According to DFT-r2SCAN, hexagonal ErOs3B2 in P6/mmm has a volume of 13.2 Å³/atom.
At the DFT-r2SCAN level, AuCu3-type USn3 shows a volume of 25.5 Å³/atom. Measurements on it find a volume of 24.75 Å³/atom (diffraction).
According to r²SCAN+rVV10, LaAcTh10 in P3m1 (no spin) has a volume of 32.5 Å³/atom.
At the DFT-PBEsol level, hexagonal V2CrB6 in P6/mmm shows a volume of 7.6 Å³/atom.